## gamma-germanium nitride (Fd-3m, no. 227), uniaxial strain ∥ [110]: +2%, transverse dimensions constant
DFT (PBE) results
remark: doubtful
directionally averaged hole effective mass (harmonic mean): 0.923 m0

## LiAu3 (Pm-3m, no. 221)
r2SCAN meta-GGA results
⟨v_F⟩: 8.751 10⁵ m/s

## Ca2LiGe (F-43m, no. 216)
PET-OMAD-S (machine-learned potential) results
E_form: -0.21 eV/atom

## NiGe (P63/mmc)
DFT-LDA results
atomic volume: 13.3 Å³/atom
experiment: NiGe (Pnma): volume = 13.40 Å³/atom (diffraction)

## La3Ti2N3O4 (Immm)
RPBE results
computed E_g: 0.99 eV

## cubic perovskite SrTaO3 (Pm-3m)
PET-OMAD-S (machine-learned potential) results
remark: without LO-TO splitting
maximum zone-center phonon frequency (no LO-TO splitting): 643 cm-1

## ZrSnSi8C10 (R3m)
GFN1-xTB (tight binding) results
computed E_g: 0.53 eV

## ScBN2 (P3m1, no. 156), at 4 gigapascals
PET-OMAD-S (machine-learned potential) results
atomic volume: 9.7 Å³/atom

## Sr5Fe2Cr3O14 (P-3m1, no. 164)
r2SCAN meta-GGA results
max. atomic spin moment m_s: 3.950 Bohr magnetons

## AuInAl (F-43m, no. 216)
DFT (PBE) results
DOS within ~0.2 eV of E_F: 0.313 states/eV per atom
⟨v_F⟩: 11.58 10⁵ m/s
isotropic shear modulus μ (Hill approximation): 23.22 GPa
Young's modulus (Voigt–Reuss–Hill average): 63.29 GPa
elastic constant C11: 101.3 GPa
elastic constant C12: 64.55 GPa

## Co4TlGaO7 (P6_3/mmc, no. 194)
r2SCAN meta-GGA results
max. atomic spin moment m_s: 2.630 Bohr magnetons

## InBN2 (P3m1, no. 156)
DFT (PBEsol) results
remark: doubtful: the cell is unstable against strain in DFT
elastic constant C11: 31.16 GPa
elastic constant C12: 330.0 GPa
elastic constant C13: 110.0 GPa
elastic constant C33: 563.3 GPa
elastic constant C44: 49.03 GPa

## B2NP (P3m1, no. 156)
PET-OMat-S (machine-learned potential) results
remark: without LO-TO splitting
maximum zone-center phonon frequency (no LO-TO splitting): 959 cm-1

## LaLuO3 (P3m1), -1% uniaxial strain along [0001]
r2SCAN meta-GGA results
strain energy per atom: 0.698 meV/atom
tension-positive uniaxial stress: -1.181 GPa

## Rb3KCr2O5 (C2/c, no. 15)
PBE+U results
E_form: -1.78 eV/atom

## HfPtS4 (P2/m), +0.8% biaxial strain in the (001) plane
DFT (PBEsol) results
remark: doubtful: it includes the strain energy of another functional's geometry
strain energy per atom: 0.198 meV/atom

## LiBSe2 (P3m1, no. 156), under biaxial strain of +3% in the (0001) plane
DFT (PBE) results
strain energy per atom: 11.16 meV/atom
average in-plane normal stress (+ tensile, − compressive): 3.091 GPa

## SrSnSe2 (Fd-3m, no. 227)
DFT (PBEsol) results
directionally averaged hole effective mass (harmonic mean): 0.683 m0

## Sn2Ge2SSe3 (Pm, no. 6), under biaxial strain of +3% in the (001) plane
r²SCAN+rVV10 results
directionally averaged hole effective mass (harmonic mean): 0.532 m0
strain energy per atom: 10.37 meV/atom
average in-plane normal stress (+ tensile, − compressive): 2.058 GPa

## ordered Sn0.2Si0.8 (Cm, no. 8), under biaxial strain of -1% in the (010) plane
GFN1-xTB (tight binding) results
atomic volume: 23.3 Å³/atom

## Ta2N2PCl (Pc, no. 7)
DFT (PBE) results
E_form: -0.70 eV/atom

## titanium monoxide (P4_2/mmc, no. 131), at 10 gigapascals
DFT-LDA results
cell parameter a: 3.063 Å
c-axis lattice parameter: 4.794 Å
ρ: 4.716 g/cc
average nearest-neighbor distance: 1.945 Å
average distance from the O site to its 4 nearest neighbors: 1.945 Å
experiment: TiO (NaCl structure, Fm-3m) at ambient pressure: density = 4.93 g/cm³ (about 16% of lattice sites vacant)

## perovskite potassium tantalate, uniaxially strained by -1.5% along [111]
GW (G0W0 from PBE) results
computed minimum vertical band gap: 3.965 eV
experiment: unstrained KTaO3 (Pm-3m): smallest direct gap = 4.35 eV (single crystal, spectroscopic ellipsometry)

## TiVO4, ultrathin sheet, -0.75% in-plane uniaxial strain perpendicular to the shortest lattice vector
DFT (PBE) results
net magnetic moment μ: 0.17 μ_B/atom

## Ge4SSe3 (Pm)
HSE06 hybrid DFT results
computed E_g: 1.35 eV
experiment: GeS0.25Se0.75 (alloy, Pnma): band gap = 1.27 eV (nanostructure, diffuse reflectance)

## CoNiGeSi (Pmmm), at 3 GPa
DFT (PBEsol) results
longest Ge–neighbour distance in the first coordination sphere: 2.450 Å
volume change: -1.488 %

## hafnium nitride (P6_3mc, no. 186)
DFT (PBEsol) results
E_form: -1.44 eV/atom
experiment: HfN (B1, Fm-3m): formation enthalpy = -88.2 kcal/mol (298 K)

## Hf2SSe2Te (P3m1, no. 156), P3m1-ordered, unlike-pair fraction 30%
SCAN results
remark: doubtful: it includes the strain energy of another functional's geometry
configurational energy relative to the ordered P3m1 structure containing 20% unlike pairs: -4.639 meV/atom

## Cu4V3SbO8 (C2/m, no. 12)
PBE+U results
atomic volume: 13.0 Å³/atom

## RbCa4AsO3 (P-6m2, no. 187), using the KCa4AsO3 cell parameters
PBE0@PBE results
computed minimum vertical band gap: 3.127 eV

## InGa2P3 (P3m1, no. 156), uniaxially strained by -2% along [0001]
DFT (PBEsol) results
cell parameter a: 3.966 Å
c-axis lattice parameter: 9.521 Å
ρ: 4.445 g/cc
average nearest-neighbor distance: 2.366 Å
minimum first-shell coordination distance d_min of In: 2.472 Å
longest In–neighbour distance in the first coordination sphere: 2.513 Å

## Nb2CuAl (Pmmm, no. 47)
rev-vdW-DF2 results
atomic volume: 16.0 Å³/atom